First-principles data

AM05 gives ordered PbGe<sub>1.5</sub>Si<sub>1.5</sub> [Pm, monoclinic] a mean atomic volume of 26 Å^3/atom.
r2SCAN+rVV10 gives thallium fluoride [P4/nmm, tetragonal] (at 1.5 GPa) a mean atomic volume of 19 Å^3/atom. In the lab, TlF (P4/nmm) at ambient pressure shows a volume of 21.91 Å³/atom (diffraction).
r²SCAN predicts that Co2FeAl [Fm-3m] (-2% biaxial strain in the (001) plane) has a mean atomic volume of 11 Å^3/atom.
PBEsol predicts that rock-salt tantalum carbide [Fm-3m, cubic] (+1.5% uniaxial strain along [111]) has a mean atomic volume of 11 Å^3/atom. In experiments on unstrained TaC (Fm-3m), the volume is 11.04 Å³/atom (diffraction).
OFR2 predicts that PdCuAsO [P4/nmm, tetragonal] has a mean atomic volume of 16 Å^3/atom.
MACE-MPA-0 (machine-learned potential) predicts that Y<sub>2</sub>SbTe [C2/m, monoclinic] has a mean atomic volume of 30 Å^3/atom.
r²SCAN predicts that TiSiC<sub>2</sub> [P-4m2, tetragonal] has a mean atomic volume of 12 Å^3/atom.
HSE06+D3 gives bismuth sulfide [R-3m, rhombohedral] a mean atomic volume of 26 Å^3/atom. Experimentally, Bi2S3 (Pnma) has a volume of 25.36 Å³/atom (diffraction).
r²SCAN predicts that BaZnOSe [P63mc] has a mean atomic volume of 23 Å^3/atom.
HSE06 predicts that ordered Ga<sub>0.6</sub>In<sub>0.4</sub>Bi [I-4m2, tetragonal] (+0.8% biaxial strain in the (100) plane) has a mean atomic volume of 35 Å^3/atom.
PBEsol gives Mg<sub>2</sub>Hg<sub>3</sub>Se<sub>3</sub>Te<sub>2</sub> [R3m, rhombohedral] (+3% biaxial strain in the (0001) plane) a mean atomic volume of 31 Å^3/atom.
Stillinger-Weber (force field) predicts that Cd<sub>5</sub>ZnS<sub>6</sub> [P3m1, trigonal] has a mean atomic volume of 24 Å^3/atom.
CHGNet 0.3.0 (machine-learned potential) predicts that magnesium cyanamide [R-3m, rhombohedral] (+0.5% uniaxial strain along [0001]) has a mean atomic volume of 11 Å^3/atom.
BEEF-vdW predicts that Tl<sub>2</sub>Pb<sub>2</sub>S<sub>3</sub> [C2/m, monoclinic] (+1% biaxial strain in the (001) plane) has a mean atomic volume of 32 Å^3/atom.
PET-OMat-S (machine-learned potential) predicts that SiO2 [Ibam] (-1.2% biaxial strain in the (010) plane) has a mean atomic volume of 14 Å^3/atom. When unstrained SiO2 (P3221) is measured, the volume is 12.56 Å³/atom (298 K, diffraction).
PBEsol gives Ti<sub>2</sub>ZrNi [P4/mmm, tetragonal] a mean atomic volume of 16 Å^3/atom.